DFT results

scheelite-type WSrO₄
functional: GGA-PBEsol
optical permittivity ε_opt: 3.62

zinc-blende GaP (space group F-43m)
functional: RPBE
optical permittivity ε_opt: 10.5
lab value: electronic permittivity = 9.075 (single crystal)

Ti₅BaO₁₁ (space group P2₁/c, monoclinic)
functional: HSEsol
optical permittivity ε_opt: 4.94

cubic perovskite MgKF₃
functional: BLYP
optical permittivity ε_opt: 2.04
lab value: electronic permittivity = 1.85 (single crystal, infrared reflectivity at room temperature)

β-CrK₂O₄
functional: PBE0
optical permittivity ε_opt: 2.54

CdSb (space group Pbca)
functional: r²SCAN
optical permittivity ε_opt: 20.7

X2-Y₂SiO₅, geometry optimized at the r²SCAN+rVV10 level
functional: r²SCAN
optical permittivity ε_opt: 3.32
lab value: electronic permittivity = 3.12 (middle principal value, infrared generalized ellipsometry)

orthorhombic Ta₂CaO₆
functional: r2SCAN+D3
optical permittivity ε_opt: 4.57